cubic ordered InAs0.75P0.25 [P-43m, No. 215] by r²SCAN+rVV10 → net magnetic moment 0.00 μB per atom
trigonal Nb3Mn7FeIn [P3m1, No. 156] by r2SCAN → net magnetic moment 0.00 μB per atom
LiNbO3-type FeGaO3 [R3c, No. 161] by r2SCAN → net magnetic moment 0.00 μB per atom [observed: FeGaO3 (orthorhombic Pc2_1n, Pna21): saturation moment per atom 0.09 μB (ceramic, 5 K, vibrating sample magnetometry)]
cubic Mn2Co21B6 [Fm-3m, No. 225] by r2SCAN → net magnetic moment 1.25 μB per atom
hexagonal V2GaN [P63/mmc, No. 194] by r2SCAN → net magnetic moment 0.00 μB per atom
monoclinic Sc3SiTe2 [C2/m, No. 12] by r2SCAN → net magnetic moment 0.00 μB per atom
AlGeTe [R-3m] by vdW-DF-cx → net magnetic moment 0.00 μB per atom
monoclinic Ba2Bi2O5 [P21/c, No. 14] by r²SCAN+rVV10 → net magnetic moment 0.00 μB per atom
rhombohedral Fe7Ge [R-3m, No. 166] by r2SCAN → net magnetic moment 2.24 μB per atom
cubic Sb [I-43m, No. 217] by r²SCAN+rVV10 → net magnetic moment 0.00 μB per atom
monoclinic ZrVO4 [P2/c, No. 13] by r²SCAN+U → net magnetic moment 0.00 μB per atom
trigonal K4Zr5O12 [P-3m1, No. 164] by r2SCAN → net magnetic moment 0.00 μB per atom
cubic PbMnF6 [Fm-3m, No. 225] by r2SCAN → net magnetic moment 0.00 μB per atom
Sr2ZnTeO6 [C2/m] by r2SCAN → net magnetic moment 0.00 μB per atom
Ag2In2SeS3 [C2] by r²SCAN+rVV10 → net magnetic moment 0.00 μB per atom
orthorhombic Pd4InSi [Pmc21, No. 26] by r2SCAN → net magnetic moment 0.00 μB per atom
rhombohedral AgVI3 [R-3, No. 148] by r2SCAN (remark: the magnetic order is undecided) → net magnetic moment 0.60 μB per atom
triclinic PdSe6I2 [P-1, No. 2] by optB86b-vdW → net magnetic moment 0.00 μB per atom
tetragonal BeCdSn2As4 [I-4, No. 82] by r2SCAN → net magnetic moment 0.00 μB per atom
Ag2SnF7 [C2/c] by r²SCAN+rVV10 → net magnetic moment 0.00 μB per atom
Co21Ga2B6 [Fm-3m] by r2SCAN → net magnetic moment 0.90 μB per atom
monoclinic V2Cr2C3 [C2/m, No. 12] by r2SCAN → net magnetic moment 0.00 μB per atom
trigonal GdZnAlGe2 [P3m1, No. 156] by r2SCAN (remark: the magnetic order is undecided) → net magnetic moment 1.40 μB per atom
triclinic KSnO2 [P-1, No. 2] by r2SCAN → net magnetic moment 0.00 μB per atom
cubic ordered In0.75Ga0.25P [P-43m, No. 215] by r²SCAN+rVV10 → net magnetic moment 0.00 μB per atom
trigonal Mn2Fe3Al4 [P-3m1, No. 164] by r2SCAN → net magnetic moment 1.49 μB per atom
rhombohedral LiCaH3 [R-3c, No. 167] by r2SCAN → net magnetic moment 0.00 μB per atom
orthorhombic Sr2Ag2O5 [Pna21, No. 33] by r²SCAN+U+rVV10 → net magnetic moment 0.00 μB per atom
hexagonal Al3BC [P63/mmc, No. 194] by r2SCAN → net magnetic moment 0.00 μB per atom
Al2SbAs [I-42d] by vdW-DF-cx → net magnetic moment 0.00 μB per atom
tetragonal Li2ZnGeS4 [I-42m, No. 121] by r2SCAN → net magnetic moment 0.00 μB per atom
rhombohedral Ti3NbC4 [R-3m, No. 166] by r2SCAN → net magnetic moment 0.00 μB per atom